DFT results

* Sb2SSeTe in Cm: rVV10 volume per atom 29 Å³ per atom
* TaTe4I in P-1: PET-OMAD-S+D3(BJ) (machine-learned potential) (remark: doubtful: it relaxed to a cell whose proportions differ from the given one's by over 8%) volume per atom 28 Å³ per atom
* ZnCaSr3Ba in I4/mmm: r2SCAN+SOC volume per atom 46 Å³ per atom
* Ag4ScSr2Ge3 in P-4m2: PET-MAD-S 1.6 (machine-learned potential) volume per atom 22 Å³ per atom
* Ge2STe in P2_1/m: PBEsol volume per atom 23 Å³ per atom
* ZrYGe in P4/nmm: r2SCAN volume per atom 23 Å³ per atom
* CoIn6Bi2 in P-62m: r2SCAN+rVV10 volume per atom 25 Å³ per atom
* La4Sr2BaO9 in R3: r2SCAN volume per atom 19 Å³ per atom
* Sn2Sc3LaSr2O12 in R3: MACE-MPA-0 (machine-learned potential) volume per atom 13 Å³ per atom
* Al2O3 in Pbcn: r2SCAN volume per atom 8 Å³ per atom; vs measured: Al2O3 (R-3c): volume 8.50 Å³/atom (diffraction)
* Tl3Cs2IBr4 in Cm: HSE06 volume per atom 45 Å³ per atom
* CuLiRbAs in P2_1/m: r2SCAN volume per atom 26 Å³ per atom